Computed values

We ran HSE06 on CuAsSe [Pnma] and found that its average volume per atom is 21.8 Å³/atom. Experimentally, CuAsSe (Pbcn) has a volume of 21.29 Å³/atom (diffraction).
When Y₃MgN [Pm3̄m] (under biaxial strain of -3% in the (001) plane) is calculated with HSE06, the lowest optical phonon frequency at Γ (imaginary shown as negative) is 113.8 cm^-1.
When CuNiCo [P3m1] is calculated with HSE06, the computed band gap is 0.00 eV.
When FeTi₄ [I4/m] is calculated with r2SCAN, the lowest optical phonon frequency at Γ (imaginary shown as negative) is 81.37 cm^-1.
We ran PET-MAD-S 1.6 (machine-learned potential) on Mg₄CsP₂As [P4/mmm] and found that its modulus of rigidity (Hill average) is 20.99 GPa, its Young's modulus E in the Hill approximation is 51.26 GPa, its second-order elastic constant C11 is 88.68 GPa, its second-order elastic constant C12 is 14.48 GPa, its second-order elastic constant C13 is 9.44 GPa and its second-order elastic constant C33 is 45.95 GPa.
When Zn₂PtHf [Fm3̄m] is calculated with PBEsol, the density of states N(E) averaged over approximately EF ± 0.2 eV is 0.371 states/eV per atom, the mean magnitude of the group velocity on the Fermi surface is 4.203 10⁵ m/s, the modulus of rigidity (Hill average) is 44.76 GPa, the Young's modulus E in the Hill approximation is 123.4 GPa, the unscreened plasma energy averaged over polarisation directions is 3.734 eV and the orientation-averaged ρλ product is 18.90 10⁻¹⁶ Ω m².
When Mg₆S₂Te₃Se [Cm] is calculated with PET-MAD-S 1.6 (machine-learned potential), the modulus of rigidity (Hill average) is 16.55 GPa, the Young's modulus E in the Hill approximation is 44.00 GPa, the ν_VRH is 0.330, the aggregate compressional wave velocity VP is 4.466 km s⁻¹, the S-wave velocity of the polycrystalline material is 2.251 km s⁻¹ and the Debye temperature ΘD from the average sound velocity is 246.1 K.
When ordered Sr₀.₅Ca₀.₅N₂ [C2] is calculated with r2SCAN, the density of states N(E) averaged over approximately EF ± 0.2 eV is 0.434 states/eV per atom.
We ran PET-OMAD-S (machine-learned potential) on Ga₂InSb₃ [P6₃mc] and found that its bulk modulus B0 is 45 GPa.
We ran PET-MAD-S 1.6+D3(BJ) (machine-learned potential) on MgLiKTe₂ [I4̄m2] (remark: without LO-TO splitting) and found that its highest phonon wavenumber at q = 0 (without LO–TO splitting) is 322 cm^-1.
We ran PBEsol on Rb₂Ca₂SbBi [P4mm] (-1.5% strain applied along the [100] axis) (remark: without LO-TO splitting) and found that its highest phonon wavenumber at q = 0 (without LO–TO splitting) is 196 cm^-1.
We ran LDA on Ca₄As₂ClBr [P2/m] (remark: doubtful: it includes the strain energy of another functional's geometry) and found that its E_form is -1.73 eV per atom.
We ran SOGGA11-X on AgAuCl4 [C2/c] (+2% biaxial strain in the (001) plane) and found that its computed band gap is 3.84 eV.
We ran HSE06 on ordered Hg₀.₅Mg₀.₅Se [Pmc2₁] (under biaxial strain of +3.6% in the (001) plane) and found that its lowest optical phonon frequency at Γ (imaginary shown as negative) is 24.46 cm^-1.
When HfNb5N6 [P-6m2] is calculated with HLE17, the density of states N(E) averaged over approximately EF ± 0.4 eV is 0.260 states/eV per atom.
When AlInCu₂S₄ [I4̄] is calculated with PET-MAD-S 1.6 (machine-learned potential), the E_form is -0.82 eV per atom.